At the GGA-PBEsol level, tetragonal MnCdAl<sub>2</sub> (space group I4/mmm) (remark: not the ground state; doubtful) shows a mean atomic volume of 15 Å³ per atom.
According to optB88-vdW, trigonal Nb<sub>4</sub>W<sub>5</sub> (space group P-3m1) has a mean atomic volume of 17 Å³ per atom.
At the PBEsol+SOC level, Fe3UB2 (space group No. 191) shows a mean atomic volume of 10 Å³ per atom. Measurements on Fe3UB2 (P6/mmm) find a volume of 11.04 Å³/atom (diffraction).
At the vdW-DF level, orthorhombic LaPdSn<sub>2</sub> (space group Cmcm) shows a DOS near E<sub>F</sub> (about ±0.2 eV) of 0.466 states/eV per atom.
According to r2SCAN+D3(BJ), monoclinic Hf<sub>3</sub>Sn<sub>3</sub>S<sub>2</sub>Se<sub>10</sub> (space group Cm) has a mean atomic volume of 26 Å³ per atom.
At the DFT-LDA level, orthorhombic Ag<sub>2</sub>Al (space group Pmmn) (-1% biaxial strain in the (001) plane) shows a mean atomic volume of 16 Å³ per atom.
According to HSE12s, tetragonal Mo<sub>4</sub>Ru<sub>2</sub>NiAl<sub>9</sub> (space group P4mm) (on the lattice of Ti4Ru2NiAl9) has a calculated E<sub>g</sub> of 0.0 eV.
According to GGA-PBEsol, tetragonal Hf<sub>5</sub>TaAg<sub>2</sub> (space group P-4m2) (+1.2% uniaxial strain along [001]) has a calculated E<sub>g</sub> of 0.0 eV.
At the r²SCAN level, hexagonal CdMoN<sub>2</sub> (space group P6<sub>3</sub>mc) (-1% uniaxial strain along [0001]) shows an average Poisson strain of 0.153 %.
According to HSE, trigonal CaBeNH (space group P3m1) has a mean atomic volume of 10 Å³ per atom.
At the r²SCAN level, triclinic In<sub>3</sub>Ga<sub>3</sub>NP<sub>4</sub>As (space group P1) (+1.5% biaxial strain in the (010) plane) shows a strain energy per atom of 4.665 meV per atom and an average in-plane normal stress (+ tensile, − compressive) of 2.297 GPa.
At the GFN1-xTB (tight binding) level, GaAlPAs (space group P3m1) shows a mean atomic volume of 22 Å³ per atom.
At the HSE level, Sr3Ta2O3S4 (space group P63) shows a calculated E<sub>g</sub> of 0.0 eV.
At the HSE06+D3(BJ) level, monoclinic C<sub>10</sub>H<sub>4</sub>Br<sub>4</sub>N<sub>2</sub> (space group Cc) (at 6 GPa) shows an average electron effective mass of 1.92 mₑ.
At the PET-OMat-S (machine-learned potential) level, tetragonal triuranium silicide (space group I4/mmm) (started as C2/m) shows a mean atomic volume of 19 Å³ per atom. In the lab, U3Si (Pm-3m) shows a volume of 20.52 Å³/atom (diffraction).
According to BEEF-vdW, CsPrS2 (space group R-3m) (remark: doubtful: the cells may be in different spin or electronic states, so their differences needn't come from the stated change) has a DOS near E<sub>F</sub> (about ±0.2 eV) of 1.881 states/eV per atom, an average band velocity magnitude at E<sub>F</sub> of 0.405 10⁵ m/s and a maximum local spin moment of 1.960 μB.